First-principles data

* Mg2GaSbN4 in Pmn21, start: r²SCAN: GW (G₀W₀@r²SCAN) theoretical band-gap energy 3.07 eV
* Mo3N2 in R-3m, (01-12) surface: r²SCAN E<sub>surf</sub> 2.78 J/m^2
* double perovskite Sr<sub>2</sub>DyRuO<sub>6</sub>: r²SCAN (remark: 4f moments left out) largest local moment 1.60 μ_B, volume magnetization μ<sub>0M</sub> 0.00 T, magnetic energy difference ΔE = E<sub>other</sub> − E<sub>FM</sub> (lowest-energy other order) -37 meV per magnetic atom [measured: ordered moment = 4.92 μB (for Dy, give or take 0.1, at a low temperature, by neutron diffraction, on a powder)]
* HfZnGe2 in P4/nmm, (113) surface: r²SCAN work function φ 4.41 eV
* rosiaite-type CaSb<sub>2</sub>O<sub>6</sub>: r²SCAN+rVV10 bulk modulus 115 GPa
* chalcopyrite AgGaS2 in I-42d: DD-RSH-CAM with spin-orbit coupling theoretical bandgap difference (lowest direct − fundamental, DD-RSH-CAM) 0.00 eV
* ScMo<sub>2</sub>O<sub>6</sub> in P2<sub>1</sub>/c: r²SCAN+rVV10 net magnetization 0.06 μB/atom
* Ba<sub>4</sub>MgSn<sub>11</sub>O<sub>16</sub> in Pm, (20-1) slab: r²SCAN E<sub>surf</sub> 0.44 J/m^2
* La4Cu3O4S4 in I-42m: r²SCAN theoretical density 5.84 g/cm³, energy relative to competing phases 11 meV atom⁻¹, crystal binding energy relative to isolated atoms 5.76 eV atom⁻¹, density of states at the Fermi energy 0.43 per eV per atom
* cubic SrTaO<sub>3</sub>: r²SCAN+rVV10 bulk modulus 205 GPa
* Cr2AlC MAX phase in P63/mmc: PBEsol, Reuss's bound at 300 K B<sub>R</sub> (300 K, PBEsol) 192.6 GPa [measured: bulk modulus = 138 GPa (sound velocities)]
* Te<sub>4</sub>O<sub>9</sub> in R-3, (0001) slab: HSE06, as a correction to r²SCAN+rVV10 ionisation potential at the HSE06 level 7.37 eV, E<sub>vac</sub> − E<sub>CBM</sub> (HSE06, most stable face) 3.65 eV
* BaBi<sub>2</sub>O<sub>4</sub> in C2/m: r²SCAN theoretical density 6.83 g/cm³
* Ti<sub>2</sub>BeSi<sub>2</sub> in C2/m: r²SCAN theoretical density 4.02 g/cm³, energy relative to competing phases 19 meV atom⁻¹, crystal binding energy relative to isolated atoms 5.15 eV atom⁻¹, density of states at the Fermi energy 0.29 per eV per atom
* In<sub>4</sub>SnSe<sub>8</sub> in R3m, start: HSE06: GW (G₀W₀@HSE06) theoretical band-gap energy 0.79 eV
* AgSc<sub>5</sub>S<sub>8</sub> in C2/m, neutral scandium vacancy, Sc-rich: r²SCAN ΔE<sub>f</sub> 5.67 eV